Within r2SCAN, rhombohedral CdSn2GeSe4 in R3m, #160 (gap: HSE06, wavelength: 589, thickness: 500) is found to have a calculated Kane parameter Ep for the transition across the lowest direct bandgap of 0.57 eV. The (1 1 2) surface of orthorhombic ScTc2SiC in Cmcm, #63 was studied in r2SCAN, where its specific surface energy equals 1.97 J/m2. Within r2SCAN, LaOs3IrSb12 in R-3 is found to have a bulk elastic modulus of 112 GPa. Within HSE06, Lu4C3 in I-43d is found to have a formation energy from the elements of -0.38 eV/atom. tetragonal GaHfNbO6 in I-4, #82 was studied in r2SCAN, where its magnetic moment equals 0.00 μ_B/atom. orthorhombic BOF in Pca21, #29 was studied in GW (G0W0@r²SCAN), where its calculated bandgap equals 13.37 eV. orthorhombic Bi8Ni8O23 in Pmc21, #26 was studied in r²SCAN+U, where its shear elastic modulus equals 60 GPa and its modulus of elasticity equals 155 GPa. Ti5ON4 in C2/m was studied in anisotropic Eliashberg theory in r²SCAN, where its anisotropic Eliashberg Tc (r2SCAN, with any spin-orbit correction) equals 13.6 K. Within r2SCAN, YAgZnTe3 in R3m is found to have a mass density of 5.79 g/cm3, an energy above the convex hull of competing phases of 24 meV/atom and a cohesive energy of 3.44 eV/atom. AlSi3C3N in P3m1 was studied in r2SCAN, where its volume equals 10.4 Å^3/atom. tetragonal CuTe in P4/nmm, #129 was studied in r²SCAN+rVV10, where its volume equals 22.7 Å^3/atom. In the lab, CuTe (Pmmn) shows a volume of 22.45 Å³/atom (diffraction). Ta2O3Cl3 in Pmmm (gap: G0W0, wavelength: 589, thickness: 500) was studied in r²SCAN with independent particles and G0W0's gap, at long wavelengths, where its zero-frequency IPA refractive index n(0) equals 1.85 and its long-wavelength birefringence in the independent-particle approximation equals 0.172. rhombohedral Tl2TaNbO6 in R3, #146 was studied in an independent-particle absorption spectrum (r²SCAN, shifted to HSE06's gap), where its calculated offset of the absorption edge above Eg equals 0.92 eV, its Δn(589 nm) equals 0.034 and its refractive index at 589 nm equals 2.04. hexagonal NaSc3B8 in P6/mmm, #191 was studied in a learned potential, on a structure that the potential relaxed and DFT didn't, where its MLIP-relaxed volume (no DFT relaxation) equals 10.09 Å^3/atom, its formation energy from a machine-learning potential on its own relaxed structure without DFT relaxation equals -0.523 eV/atom and its MLIP energy above competing phases (MLIP-relaxed structure, no DFT relaxation) equals 161 meV/atom. tetragonal ZnAs2 in I4122, #98 was studied in HSE06, where its calculated min. direct gap equals 1.49 eV, its calculated Eg (with SOC) equals 0.99 eV, its mass density equals 5.50 g/cm3 and its energy above the convex hull of competing phases equals 74 meV/atom. When ZnAs2 (P21/c) is measured, the band gap is 0.9 eV (298 K) and the band gap is 0.98 eV (300 K, exciton line in transmission plus binding energy). When ZnAs2 (orthorhombic) is measured, the density is 5.08 g/cm³. Within HSE06, cubic Ca2FeNiH6 in Fm-3m, #225 is found to have a calculated bandgap of 0.92 eV. rhombohedral Li16Cu5Ge5Te3 in R3m, #160 (wavelength: 633, thickness: 10) was studied in r2SCAN, where its a* equals 29, its color coordinate b* equals -20, its chroma in the L*a*b* color space equals 36, its α_sol (flat surface) equals 47 %, its visible light transmission (VLT) at 10 nm film thickness equals 85 % and its energy width of the hyperbolic regime equals 0.16 eV. Within PBEsol, at 300 K with vibrations, orthorhombic CoO2 in Pnnm, #58 is found to have a V(300 K) from PBEsol including phonons of 8.47 Å^3/atom. Experimentally, CoO2 (Cm) has a volume of 10.12 Å³/atom (diffraction). CoFe3(PO4)4 in Pm was studied in r²SCAN+U, where its mass density equals 3.68 g/cm3 and its energy above the convex hull of competing phases equals 20 meV/atom. The (1 0 2) surface of tetragonal GaAlBi2 in I-42d, #122 was studied in r²SCAN+rVV10, where its specific surface energy equals 0.55 J/m2. triclinic Tl2PdAs4Se8 in P-1, #2 was studied in r²SCAN+rVV10, where its mass density equals 5.84 g/cm3, its energy above the convex hull of competing phases equals 87 meV/atom and its cohesive energy equals 3.04 eV/atom. triclinic CuGaSi2AsP3 in P1, #1 was studied in r²SCANh (remark: without LO-TO splitting), where its highest Γ-point phonon frequency equals 495 1/cm. Within r2SCAN, monoclinic Co4Fe8Te3Se9 in Pm, #6 is found to have a formation energy from the elements of -0.30 eV/atom. spinel MgRh2O4 was studied in r2SCAN, where its magnetic moment equals 0.00 μ_B/atom.